With AM05, we obtain for LaLuTaNbO8 (P2) a hole mass (harmonic mean over directions) of 1.924 m_e.
With GGA-PBEsol, we obtain for ZrGeO4 (zirconium germanate) (#12) a density of 4.870 g/cm³, a mean distance to the nearest neighbour of 1.843 Å, a lattice constant a of 12.10 Å, a lattice constant b of 3.863 Å, a lattice constant c of 7.154 Å and a β of the conventional cell of 111.7 °.
With PET-MAD-S 1.6+D3(BJ) (machine-learned potential), we obtain for InN2Sc (#33) an elastic Debye temperature of 402.5 K.
With GGA-PBEsol, we obtain for CoFe2Ni4Pd (#47) a density of 9.493 g/cm³, a mean distance to the nearest neighbour of 2.461 Å, a lattice constant a of 3.537 Å, a lattice constant b of 3.590 Å, a lattice constant c of 7.050 Å and a mean distance from the Pd site to its 12 nearest neighbours of 2.549 Å.
With revPBE, we obtain for ZrWO5 (I4mm) a theoretical band gap of 1.32 eV.
With PET-MAD-S 1.6 (machine-learned potential), we obtain for Ge2SSe (R-3m) a shear modulus (Hill average) of 35.82 GPa, a Young's modulus (Hill average) of 88.96 GPa, an elastic constant C11 of 102.9 GPa, an elastic constant C12 of 26.95 GPa, an elastic constant C13 of 42.63 GPa and an elastic constant C33 of 86.68 GPa.
Calculations on MoP4TaW2 (#187) with PW91 yield a density of states within about 0.4 eV of the Fermi level of 0.404 states/eV per atom.
Calculations on Ge4Si3Sn (#115) ([001] axis strained by +1.6%, remaining dimensions unchanged) with GGA-PBE yield a mean distance to the nearest neighbour of 2.480 Å, a shortest distance from Ge to its first shell of neighbours of 2.453 Å and a longest distance from Ge to its first shell of neighbours of 2.635 Å.
With PET-MAD-S 1.6 (machine-learned potential), we obtain for AlGa3Sb4 (#215) a formation energy of -0.24 eV per atom.
With vdW-DF-C09, we obtain for FeMnMo2 (#123) a density of states within about 0.2 eV of the Fermi level of 1.177 states/eV per atom, a mean Fermi velocity of 2.534 10⁵ m/s, a spin polarisation near the Fermi level of 18.76 % and a largest spin moment on one atom of 1.862 μB.
Calculations on BaGeSb2Zn (#187) with GGA-PBEsol yield a formation energy of -0.27 eV per atom.
With GGA-PBEsol, we obtain for BaSrTi2O6 (BST50) (#160) ((0001) biaxial strain, ε = +2%) an energy relative to the unstrained cell of 9.711 meV/atom and a mean in-plane stress, positive in tension of 6.352 GPa.
With LDA, we obtain for FeNi (#221) a net magnetic moment of 1.66 μB per atom. When FeNi (alloy, Fm-3m) is measured, the saturation moment per atom is 1.64 μB (magnetic induction).
With vdW-DF-C09, we obtain for wurtzite indium antimonide (#186) (Cmc2₁ starting structure) a formation energy of -0.03 eV per atom. As measured, InSb (F-43m) has a formation enthalpy of -30.5 kJ/mol.
Calculations on CdSnPBi (R3m) with GGA-PBEsol yield a theoretical band gap of 0.00 eV.
With PBE+D3(BJ), we obtain for NbS4W (#187) (constrained to the WReS4 lattice) a mean distance to the nearest neighbour of 2.418 Å and a mean distance from the Nb site to its 6 nearest neighbours of 2.433 Å.
With GGA-PBE, we obtain for CdMgO4Zn2 (#156) a volume of 13.4 Å³ per atom.
With revTPSS, we obtain for AlCu2GaO4 (#164) (uniaxially strained by -1% along [11-20]) a theoretical band gap of 1.36 eV. In experiments on unstrained CuAl0.5Ga0.5O2 (alloy, R-3m), the band gap is 2.84 eV (optical absorption).
With PET-OMat-S+D3(BJ) (machine-learned potential), we obtain for Zr3Ge3N8 (Imm2) a formation energy of -0.75 eV per atom.
With GGA-PBE, we obtain for FeSn8Zn (#21) a density of 7.262 g/cm³, a mean distance to the nearest neighbour of 2.724 Å, a lattice constant a of 6.525 Å, a lattice constant b of 11.58 Å, a lattice constant c of 6.480 Å and a mean distance from the Fe site to its 8 nearest neighbours of 2.708 Å.
With GGA-PBE, we obtain for AgHf2IrSn2 (#160) a hole mass (harmonic mean over directions) of 0.416 m_e.
With HSE, we obtain for a 2D sheet of Al2SSe a theoretical smallest direct gap of 2.805 eV.
Calculations on ScPb2NbO6 (Pmm2) with GGA-PBEsol (remark: without LO-TO splitting) yield a highest zone-center phonon frequency of 732 cm⁻¹.
With r²SCAN, we obtain for Ba2TiSnO6 (Pmm2) (-1.6% uniaxial strain along [001]) a lattice constant a of 4.083 Å, a lattice constant b of 8.127 Å, a lattice constant c of 4.055 Å, a density of 6.630 g/cm³, a mean distance to the nearest neighbour of 2.139 Å and a shortest distance from Ti to its first shell of neighbours of 1.859 Å.